RbSrCO3F (P-6m2): theory against experiment

### Lattice constant c
| source | value | notes |
|---|---|---|
| r²SCAN | 4.794 Å | calculated |
| lab | 4.79 Å | - |

### Volume
| source | value | notes |
|---|---|---|
| MS2 | 16.65 Å³/atom | calculated |
| PET-OMAD-S (machine-learned potential) | 16.38 Å³/atom | calculated |
| PBE | 17.25 Å³/atom | calculated |
| rev-vdW-DF2 | 16.65 Å³/atom | calculated |
| HSE06 | 16.83 Å³/atom | calculated |
| PBEsol | 16.36 Å³/atom | calculated |
| SevenNet-0 (machine-learned potential) | 17.28 Å³/atom | calculated |
| MS0 | 16.9 Å³/atom | calculated |
| SevenNet-l3i5 (machine-learned potential) | 17.3 Å³/atom | calculated |
| r2SCAN+D3(BJ) | 16.4 Å³/atom | calculated |
| optB86b-vdW | 16.59 Å³/atom | calculated |
| LDA | 15.48 Å³/atom | calculated |
| r²SCAN | 16.6 Å³/atom | calculated |
| r2SCAN+D3(BJ)-ATM | 16.44 Å³/atom | calculated |
| lab | 16.65 Å³/atom | 293 K, diffraction |

### Lattice constant a
| source | value | notes |
|---|---|---|
| r²SCAN | 5.291 Å | calculated |
| lab | 5.3 Å | - |